Computed values

Calculations on CaCd₂Mg₂O₆Zn (Cm, no. 8) with GGA-PBEsol yield a Debye temperature from elastic constants of 337.2 K.

Calculations on zinc-blende Si₀.₅Ge₀.₅ with GGA-PBEsol yield a Debye temperature from elastic constants of 450.3 K.

Calculations on Li₂NbO₆Ta (R3, no. 146) with vdW-DF2 yield a Debye temperature from elastic constants of 376.4 K.

With SevenNet-l3i5 (machine-learned potential), we obtain for Al₂As₃B₂Sb (Cm, no. 8) a Debye temperature from elastic constants of 332.6 K.

With PET-OMat-S (machine-learned potential), we obtain for AlGa₂In₂P₅ (Imm2, no. 44) a Debye temperature from elastic constants of 366.0 K.

With PET-OMat-S (machine-learned potential), we obtain for Ag₂Co₃CuSn₂ (Pmm2, no. 25) a Debye temperature from elastic constants of 251.7 K.

With PBEsol+D3(BJ), we obtain for ordered Zn₀.₂₅Cd₀.₇₅S (P4̄3m, no. 215) a Debye temperature from elastic constants of 223.2 K.

With GGA-PBE, we obtain for CuSe₂Zn (R3m, no. 160) a Debye temperature from elastic constants of 210.1 K.

Calculations on AsIn₄P₂Sb (Pmm2, no. 25) with DFT-LDA (remark: doubtful) yield a Debye temperature from elastic constants of 251.6 K.

With GGA-PBEsol, we obtain for K2O6BrCl (R3m) a Debye temperature from elastic constants of 252.3 K.

With MACE-MPA-0 (machine-learned potential), we obtain for ordered In₀.₅Ga₀.₅Sb (Pmn2₁, no. 31) a Debye temperature from elastic constants of 205.9 K.

Calculations on Li₂PSbZn₂ (P4̄m2, no. 115) with r2SCAN meta-GGA yield a Debye temperature from elastic constants of 372.7 K.

Calculations on BaO₆SrTiZr (F4̄3m, no. 216) with rigid-ion Morse (force field) yield a Debye temperature from elastic constants of 556.8 K.

With SevenNet-0+D3(BJ) (machine-learned potential), we obtain for O₃SrTe (P2₁/m, no. 11) a Debye temperature from elastic constants of 256.3 K.

With PBEsol+U, we obtain for CoF₄Na (Cmmm, no. 65) a Debye temperature from elastic constants of 305.2 K.

With EAM (force field), we obtain for L12 PtAu3 (Pm-3m) a Debye temperature from elastic constants of 167.1 K.

With PET-OMAD-S (machine-learned potential), we obtain for Al3PAs2 (Cm) a Debye temperature from elastic constants of 399.3 K.

Calculations on ordered CdTe₀.₂₅Se₀.₇₅ (P4̄3m, no. 215) with PET-MAD-S 1.6+D3(BJ) (machine-learned potential) yield a Debye temperature from elastic constants of 171.2 K.

With MACE-MPA-0 (machine-learned potential), we obtain for ordered Ta₀.₅Nb₀.₅ (Pm3̄m, no. 221) a Debye temperature from elastic constants of 163.7 K. Measurements on Ta0.5Nb0.5 (alloy, Im-3m) find a Debye temperature of 239 K (calorimetric, T³ term of normal-state heat capacity).

Calculations on AuNb₆Pt (Pm3̄, no. 200) with PET-OMAD-S (machine-learned potential) yield a Debye temperature from elastic constants of 313.1 K.

With GGA-PBE, we obtain for YLuSe2F2 (R-3m) a Debye temperature from elastic constants of 271.8 K.

Calculations on GaIn₂Sb₃ (Imm2, no. 44) with PET-MAD-S 1.6 (machine-learned potential) yield a Debye temperature from elastic constants of 210.8 K.

Calculations on CdS₃Sn (R3̄, no. 148) with GGA-PBE yield a Debye temperature from elastic constants of 183.5 K.

Calculations on AsBr₃Cl₂Mg₄ (P6̄2m, no. 189) with GGA-PBEsol yield a Debye temperature from elastic constants of 212.3 K.